DFT results

Formula; Space group; System; Method; Remark; Result; measured
HfSe (11-20); P-6m2; 5.2 Å thick; DFT-PBEsol; -; surface energy σ 1.5 J/m2; -
SnSiGe2; P-4m2; Ga_Sn, 1 out of 8; WC; doubtful: it includes the strain energy of another functional's geometry; energy of substitution -0.2 eV; -
hexagonal LiO (11-20); -; 7.9 Å thick; HSE06@PBE; -; calculated smallest direct gap 4.039 eV; bulk LiO (P63/mmc): optical gap 3.0 eV (powder, 295 K, UV/Vis diffuse reflectance)
InGaSe2; R3m; two-dimensional (2D) nanosheet, 1 ML; DFT-PBEsol; doubtful; IP 6.1 eV; -
Na2TaNbO6 (11-20); R-3; 8.3 Å thick; MACE-MPA-0 (machine-learned potential); -; surface energy σ 1.0 J/m2; -
GaAlS3 (100); C2/m; 22.7 Å thick; HSE06@PBE; -; electron affinity (EA) 4.3 eV; -
BeZn2F6; C222; -; SevenNet-l3i5+D3(BJ) (machine-learned potential); -; E_f -2.5 eV atom⁻¹; -
Cu3Al4; C2/m; -; EAM (force field); doubtful: it relaxed to a cell whose proportions differ from the given one's by over 8%; cell volume per atom 13 Å³/atom; -
CoCu; P4/mmm; -; MEAM (force field); -; cell volume per atom 12 Å³/atom; -
Pb2TiSnO6; Amm2; -; MS2; -; "calculated largest energy gap near the Fermi level 2.317 eV; calculated energy of the lowest unoccupied state relative to the highest occupied state 2.317 eV"; -
NiRhCuAl; Pmm2; -; RPBE; doubtful: it includes the strain energy of another functional's geometry; enthalpy of mixing ΔH_mix from the Pmm2 end members Ni2CuAl and Rh2CuAl 31.55 meV atom⁻¹; -
Pb2CGe; R3m; -; DFT (LDA); -; average DOS within approximately ±0.4 eV of the Fermi level 0.296 states/eV per atom; -
W2MoGeSi5; Cm; -; DFT-r2SCAN; -; average DOS within approximately ±0.4 eV of the Fermi level 0.110 states/eV per atom; -
CoNiSi4; P4/mmm; neutral V_Ni, supercell of 24 atoms; DFT-PBEsol; -; "average nearest-neighbor outward relaxation at the defect site -0.059 Å; largest displacement magnitude among host-lattice atoms 0.060 Å"; -
WSeTe; P-6m2; Nb substituting for W (next to 6 Te), under -0.5% of biaxial strain in the (0001) plane, 1 in 8; r2SCAN+rVV10; doubtful: it includes the strain energy of another functional's geometry; energy of substitution -1.0 eV; -
Hf3Si2; P4/mbm; (100) surface, 7.0 Å film; DFT-r2SCAN; -; "mean distance to the closest neighbouring atom 2.599 Å; distance between the top and bottom atomic planes of the slab 5.624 Å; shortest interatomic distance d_min 2.408 Å"; -